{"formula": "anatase TiO2", "sg": "I41/amd", "case": "started as C2/c", "xc": "GFN1-xTB (tight binding)", "mean atomic volume [A^3/atom]": 10, "experiment": "volume = 11.36 Å³/atom (diffraction)"}
{"formula": "Ga1 N2 Sc1", "sg": "Fd-3m", "xc": "MACE-MPA-0 (machine-learned potential)", "mean atomic volume [A^3/atom]": 11}
{"formula": "S5 Se3 W4", "sg": "P3m1", "xc": "PET-OMAD-S+D3(BJ) (machine-learned potential)", "mean atomic volume [A^3/atom]": 17}
{"formula": "moganite (SiO2)", "case": "+2% [001] uniaxial strain", "xc": "PET-OMat-S (machine-learned potential)", "remark": "doubtful", "mean atomic volume [A^3/atom]": 14, "experiment": "unstrained SiO2 (C2/c): volume = 12.67 Å³/atom (298 K, diffraction)"}